compound  symmetry  system  theory  remark  result  experiment
IrAgCu₂  Pmm2, No. 25  -  r2SCAN  -  density 12.85 g/cm³; average distance from each atom to its closest neighbor 2.610 Å; a-axis length 2.633 Å; unit-cell edge length b 4.544 Å; lattice parameter c 4.614 Å; average nearest-neighbor distance at the 12-coordinate Ir site 2.700 Å  -
AuCuIn2O4  P-6m2  -  PET-MAD-S 1.6 (machine-learned potential)  -  isotropic shear modulus μ (Hill approximation) 33.19 GPa; aggregate Young's modulus Y (VRH) 91.92 GPa; elastic constant C11 175.1 GPa; elastic constant C12 78.14 GPa; elastic constant C13 108.8 GPa; elastic constant C33 326.3 GPa  -
YInSSe  R3m, No. 160  -  PBEsol  -  density 5.011 g/cm³; average distance from each atom to its closest neighbor 2.837 Å; a-axis length 3.988 Å; lattice parameter c 22.72 Å; average nearest-neighbor distance at the 6-coordinate Y site 2.784 Å  -
ordered In₀.₅Ga₀.₅Br₃  C2, No. 5  -  rVV10  -  formation energy -1.0 eV/atom  -
TeS₂  R3̄m, No. 166  -  HSE06+D3  -  calculated Eg^dir 1.105 eV  -
half-Heusler NbIrGe  -  -  PBEsol  -  softest optical mode frequency at q = 0 (negative if unstable) 200.0 cm⁻¹; optical birefringence (extraordinary minus ordinary) 0.000  -
CSi₇  R3, No. 146  -  LDA  doubtful: the cells may differ in a second way, such as a distortion that only some of them made, so their differences needn't come from the stated change  V/N 15 A^3/atom  -
Cr2MoVN4  P3m1  -  LDA  -  formation energy -1.0 eV/atom  -
BaSrBiVO₆  R3, No. 146  in the unit cell of BaSrBiSbO₆  PBEsol  -  softest optical mode frequency at q = 0 (negative if unstable) 90.78 cm⁻¹  -
CaSc₂Rh₃  P4/mmm, No. 123  -  PBEsol  -  DOS near EF (about ±0.2 eV) 0.361 states/eV per atom; isotropic shear modulus μ (Hill approximation) 49.38 GPa; aggregate Young's modulus Y (VRH) 129.8 GPa; elastic constant C11 189.4 GPa; elastic constant C12 80.66 GPa; elastic constant C13 81.90 GPa  -
CuAlTe2  R3m  +1.5% uniaxial strain along [1-100]  r2SCAN  -  V/N 28 A^3/atom  -
Na3Nb2BiO9  P-3m1  -  r2SCAN  -  calculated Eg^dir 2.433 eV  -
cubic MgO₂  -  -  rMS-RPBEl  -  calculated electronic band gap 4.3 eV  MgO2 (Pa-3): optical gap = 4.41 eV (nanostructure, UV-Vis absorption)
LiNbPtZn  F4̄3m, No. 216  -  rSCAN  -  me* 0.22 m₀  -
SrCa₂In₂As₄  C2/m, No. 12  -  r2SCAN  -  V/N 29 A^3/atom  -
Mg₅Si  P6̄2m, No. 189  -  r2SCAN  doubtful: two programs disagree under PBEsol  ab-plane electron-phonon resistivity at 300 K 16.85 μΩ·cm; 300 K lattice-scattering resistivity along c 14.27 μΩ·cm; total EPC strength λ 0.533  -
InGaNBi  P3m1, No. 156  -  PBEsol  -  softest optical mode frequency at q = 0 (negative if unstable) 27.00 cm⁻¹  -
TbMn₂B₂  I4/mmm, No. 139  -  PBEsol  not the ground state  DOS near EF (about ±0.2 eV) 2.192 states/eV per atom; spin polarization near the Fermi level -51.63 %; isotropic shear modulus μ (Hill approximation) 54.15 GPa; aggregate Young's modulus Y (VRH) 145.2 GPa; elastic constant C11 217.2 GPa; elastic constant C12 211.1 GPa  -
Mg2Pb3  R-3m  +3.6% shear strain between [0001] and [11-20]  PBEsol  without LO-TO splitting  highest-frequency Γ mode without LO–TO splitting 203 cm⁻¹  -
ZrPtNiZn  I-4m2  -  r2SCAN  -  V/N 15 A^3/atom  -
YCd₂BiO₆  R3, No. 146  -  SevenNet-0 (machine-learned potential)  -  isotropic shear modulus μ (Hill approximation) 46.12 GPa; aggregate Young's modulus Y (VRH) 123.1 GPa; elastic constant C11 204.1 GPa; elastic constant C12 111.9 GPa; elastic constant C13 90.53 GPa; elastic constant C33 146.1 GPa  -
Mo₃ZrSe₈  P3̄m1, No. 164  in the unit cell of Hf₃ZrSe₈  SOGGA  -  magnetic moment per atom 0.0 μB per atom  -
Ca₃Cu₂Zn₂P₄  P3̄m1, No. 164  ε_[0001] = -1.5%, uniaxial  PET-MAD-S 1.6 (machine-learned potential)  without LO-TO splitting  highest-frequency Γ mode without LO–TO splitting 314 cm⁻¹  -
SnPbGe₂  Pmc2₁, No. 26  -  PET-OMat-S (machine-learned potential)  -  softest optical mode frequency at q = 0 (negative if unstable) 22.46 cm⁻¹  -